First-principles data

PET-OMat-S (machine-learned potential) gives CoPt3Si4 in No. 6 a modulus of rigidity (Hill average) of 75.18 GPa, a Young's modulus (Voigt–Reuss–Hill average) of 198.1 GPa, a Poisson's ratio from the Hill-averaged bulk and shear moduli of 0.318, a polycrystalline longitudinal elastic wave velocity v_l of 5.077 km/s, an isotropic aggregate V_S of 2.624 km/s and an elastic Debye temperature θ_D of 359.6 K.

MACE-MPA-0 (machine-learned potential) predicts that Mn5CdS in No. 123 has a modulus of rigidity (Hill average) of 37.60 GPa, a Young's modulus (Voigt–Reuss–Hill average) of 98.43 GPa, a c11 of 119.3 GPa, a c12 of 89.09 GPa, a c13 of 49.18 GPa and a c33 of 159.3 GPa.

Measurements on unstrained BaTiO3 (P4mm) find a Young's modulus of 110 GPa, a C11 of 275 GPa and a C13 of 152 GPa. Measurements on unstrained BaTiO3 (tetragonal, P4mm) find a shear modulus of 67 GPa (293 K, polycrystal average from single-crystal data) and a C12 of 128 GPa (single crystal, constant electric field). PBE predicts that BaTiO3 in No. 99 (on the lattice of PbTiO3) has a modulus of rigidity (Hill average) of 32.91 GPa, a Young's modulus (Voigt–Reuss–Hill average) of 85.04 GPa, a c11 of 237.2 GPa, a c12 of 142.0 GPa and a c13 of 84.80 GPa.

PET-OMat-S (machine-learned potential) gives ZrMoN2 in P-3m1 a modulus of rigidity (Hill average) of 147.6 GPa, a Young's modulus (Voigt–Reuss–Hill average) of 372.0 GPa, a c11 of 393.5 GPa, a c12 of 121.3 GPa, a c13 of 212.5 GPa and a c33 of 515.2 GPa.

PBEsol predicts that Hf2GeSiO8 in I-4m2 (on the lattice of Hf2SnSiO8) has a modulus of rigidity (Hill average) of 83.22 GPa, a Young's modulus (Voigt–Reuss–Hill average) of 214.1 GPa, a c11 of 310.1 GPa, a c12 of 53.02 GPa, a c13 of 115.7 GPa and a c33 of 325.9 GPa.

PBE gives ScCuOTe in No. 25 a modulus of rigidity (Hill average) of 35.43 GPa, a Young's modulus (Voigt–Reuss–Hill average) of 91.45 GPa, a Poisson's ratio from the Hill-averaged bulk and shear moduli of 0.291, a polycrystalline longitudinal elastic wave velocity v_l of 4.624 km/s, an isotropic aggregate V_S of 2.512 km/s and an elastic Debye temperature θ_D of 314.7 K.

Experiment gives InP (F-43m) a shear modulus of 34 GPa and a Young's modulus of 86 GPa. PET-OMat-S (machine-learned potential) predicts that rock-salt InP in Fm-3m has a modulus of rigidity (Hill average) of 34.78 GPa, a Young's modulus (Voigt–Reuss–Hill average) of 89.47 GPa and an energy relative to wurtzite of 247.9 meV/atom.

PBE gives Ba2PbTiO6 in No. 99 a modulus of rigidity (Hill average) of 63.53 GPa, a Young's modulus (Voigt–Reuss–Hill average) of 158.1 GPa, a c11 of 228.2 GPa, a c12 of 70.25 GPa and a c13 of 62.17 GPa.